NiCu (space group Pm-3m, #221)
functional: DFT (PBEsol)
cell volume per atom: 10.8 Å^3/atom

In<sub>2</sub>O (space group Pn-3m, #224)
functional: MACE-MPA-0 (machine-learned potential)
cell volume per atom: 22.2 Å^3/atom

awaruite (Ni<sub>3</sub>Fe)
functional: SCAN
cell volume per atom: 10.7 Å^3/atom
experiment: volume = 11.14 Å³/atom (diffraction)

La2AgGe3Si3 (space group Amm2)
functional: SevenNet-0 (machine-learned potential)
cell volume per atom: 21.9 Å^3/atom